First-principles data

Formula & Symmetry & measured & Theory & Volume [Å³/atom] \\
\hline
Se6Sn2Ta & C2/m, no. 12 & - & r2SCAN+D3(BJ) & 26 \\
Cd3BeS2Te2 & Pm & - & DFT-HSE06 & 27 \\
DyBiV2O8 & I-4m2 & - & SevenNet-0 (machine-learned potential) & 14 \\
Co4NiPt3 & Immm, no. 71 & - & DFT-PBEsol & 12 \\
As3Ga5Se3 & Pmm2, no. 25 & - & DFT-HSE06 & 24 \\
BaO6SbTa & P312, no. 149 & - & DFT-HSE06 & 16 \\
CuIr4Ni5Pt4 & P-1, no. 2 & - & PET-OMat-S (machine-learned potential) & 13 \\
AlC2GeNb4 & P-6m2, no. 187 & - & SevenNet-l3i5 (machine-learned potential) & 15 \\
Cs2NiPo2 & Immm & - & r2SCAN+rVV10 & 39 \\
AuSiY & P-6m2, no. 187 & AuSiY (P63mc): volume 20.03 Å³/atom (diffraction) & SevenNet-0 (machine-learned potential) & 21 \\
MgPd5Al4 & P4/mmm & - & r2SCAN+D3(BJ) & 14 \\
ordered Hf0.25Zr0.25Ti0.5S2 & C2/m, no. 12 & - & MACE-MPA-0+D3(BJ) (machine-learned potential) & 21 \\